First-principles data

r2SCAN meta-GGA gives a Si_Sb center (site 1 of 2) in Al2AsSb (Pmm2, orthorhombic) (1/12 substitution) a cell length a of 4.154 angstrom, a lattice constant b of 12.61 angstrom, a unit-cell parameter c of 5.892 angstrom, an average of the 4 shortest interatomic distances from the doping site of 2.436 angstrom and a lattice volume change on a per-atom basis of -1.125 %.
r2SCAN meta-GGA predicts that a neutral Se interstitial in HfTiSe3Te (P21/m) (24-atom cell) has an electronic density of states near the Fermi level (within about 0.4 eV) of 0.287 states/eV per atom.
DD-PBE0 predicts that a neutral V_Hf center (next to 6 Se) in Zr2Hf3S6Se4 (P3m1, trigonal) (45-atom supercell) (remark: doubtful: the moment doesn't fit the electron count, so bands are partly filled on this k-mesh) has a calculated HOMO-LUMO gap of 0.000 eV, a total magnetization of the cell of 1.5 μB and a largest single-site spin moment (m_max) of 0.192 μB.
r2SCAN meta-GGA predicts that YCu2BiO2Se2 (P4mm) has a cell length a of 3.891 angstrom and a unit-cell parameter c of 8.880 angstrom.
r2SCAN meta-GGA predicts that Ti3VTe6 (R-3) has an electronic density of states near the Fermi level (within about 0.4 eV) of 0.592 states/eV per atom, a spin polarization around the Fermi energy of 60.86 % and a largest single-site spin moment (m_max) of 2.503 μB.
r2SCAN+SOC gives a neutral Pd_Cu center (site 1 of 2) in Sn2Cu3Pd3 (Pmm2, orthorhombic) (32-atom supercell) an electronic density of states near the Fermi level (within about 0.4 eV) of 0.348 states/eV per atom.
vdW-DF2 gives a neutral Ge vacancy (site 1 of 2) in SrLaIr4Ge4 (P4/mmm) (30-atom cell) an electronic density of states near the Fermi level (within about 0.4 eV) of 0.413 states/eV per atom.
HSE06 hybrid DFT predicts that ScMo2Al4 (I4/mmm) has an electronic density of states near the Fermi level (within about 0.4 eV) of 0.354 states/eV per atom.
GGA-PBEsol predicts that Lu4SO7 (Cm) has a VRH shear modulus G of 51.33 GPa, an aggregate Young's modulus Y (VRH) of 136.7 GPa, a largest normal-mode wavenumber at the simulation cell's Brillouin-zone center of 838.5 cm-1, an E_mix (ref. LuO2 and LuS2, both C2/m) of 195.5 meV atom⁻¹, a Poisson's ratio (Voigt–Reuss–Hill average) of 0.331 and an aggregate compressional wave velocity VP of 4.779 km s⁻¹.
r2SCAN+SOC gives a neutral As_In center (next to 1 As and 3 P) in In2PAs (Pca21, orthorhombic) (32 atoms per supercell, pure elements as reference) (remark: doubtful: it includes the strain energy of another functional's geometry) a formation energy E_f of 1.4 eV.
WC predicts that Zn3Pt12V (P4/mmm, tetragonal) (remark: doubtful: it includes the strain energy of another functional's geometry) has a formation energy of -0.4 eV/atom.
r2SCAN meta-GGA gives Nb3Ta10 (P-1, triclinic) a mean atomic volume of 18 Å³/atom.
HSE06 hybrid DFT gives inverse Heusler CoFe2Si a magnetic moment per atom of 1.5 μB/atom. Experiment gives CoFe2Si (F-43m) a saturation moment per atom of 1.3 μB (polycrystal, 1.8 K, SQUID magnetometry).
SevenNet-0 (machine-learned potential) predicts that a neutral V_O center (next to 3 Al) in AlIn3O6 (P-6m2, hexagonal) (30 atoms per supercell, pure elements as reference) has a formation energy E_f of 4.4 eV.
GGA-PBEsol predicts that the GaIrSrO6 (11-20) surface (P312, trigonal) (5.1 Å thin film) has a surface energy γ of 0.7 J m-2.
PET-OMAD-S+D3(BJ) (machine-learned potential) gives Pd substituting for Au in LaAuBi (P63/mmc) (1 in 12) a substitution energy of -0.5 eV.
r2SCAN+D3(BJ) predicts that a two-dimensional structure of Hf3S2Se3Te (Cm, monoclinic) (1-layer) has an ionization potential of 5.4 eV.
GGA-PBEsol gives Sn substituting for Fe (12-fold site) in Fe5Al8 (I-43m) (1 in 10) an electronic density of states near the Fermi level (within about 0.4 eV) of 0.542 states/eV per atom, a spin polarization around the Fermi energy of -14.89 %, a total magnetization of the cell of 8.993 μB and a largest single-site spin moment (m_max) of 1.644 μB.
r2SCAN meta-GGA gives the Ga2Co2Sr (100) surface (I4/mmm, tetragonal) (8.3 Å thin film) a surface energy γ of 1.1 J m-2.
GGA-PBEsol predicts that GaInNa2Se4 (I-4, tetragonal) (remark: without LO-TO splitting) has an ω_max(Γ) of 248 cm-1.
HISS predicts that a (11-20)-cut slab of lead telluride (roughly 11 Å in thickness, outermost Pb sites occupied by Ge) has an ionization potential of 4.9 eV.
r2SCAN meta-GGA gives a B_C center (next to 3 Hf and 3 W) in WNb2Hf2C5 (R3m, rhombohedral) (1/20 substitution) an electronic density of states near the Fermi level (within about 0.4 eV) of 0.267 states/eV per atom.
DFT-LDA gives the gallium niobate (001) surface (P2/c, monoclinic) (12.4 Å thin film) a calculated Eg of 2.7 eV.
GGA-PBEsol predicts that Sb substituting for Te (site 5 of 7) in Pb5Sn3SeTe7 (R3m) (14.3% Sb) has a calculated HOMO-LUMO gap of 0.000 eV.
SevenNet-0 (machine-learned potential) predicts that YZnRhGe2 (I-4m2) has a formation energy of -0.6 eV/atom.
r2SCAN meta-GGA predicts that a Bi_Sn center (site 2 of 2) in SnGe5 (P1, triclinic) (1/6 substitution) has a cell length a of 4.135 angstrom, a lattice constant b of 8.296 angstrom, a unit-cell parameter c of 9.258 angstrom, an average of the 4 shortest interatomic distances from the doping site of 2.738 angstrom and a lattice volume change on a per-atom basis of 1.445 %.
BEEF-vdW gives the PtRh3 (100) surface (I4/mmm, tetragonal) (7.6 Å thin film) an electronic density of states near the Fermi level (within about 0.2 eV) of 1.834 states/eV per atom.
r2SCAN+SOC gives GaCu2PtSc4 (R-3m, rhombohedral) an electronic density of states near the Fermi level (within about 0.4 eV) of 0.605 states/eV per atom.
HSE12 gives a neutral Br_Ag center (4-fold site) in AgCsBr2Cl (I4/mmm, tetragonal) (30-atom supercell) (remark: doubtful) a total magnetization of the cell of 0.000 μB.
MACE-MPA-0 (machine-learned potential) predicts that Zn2IrGe (P63/mmc, hexagonal) has a mean atomic volume of 16 Å³/atom.
r2SCAN+SOC predicts that the (10-10) surface of Ti6PtGe2 (P-62m) (18.6 Å film) (remark: doubtful: it includes the strain energy of another functional's geometry) has a surface energy γ of 2.2 J m-2.
GGA-PBEsol gives the Ni4LaSi2 (101) surface (I4/mcm, tetragonal) (10.3 Å thin film) a surface energy γ of 1.8 J m-2.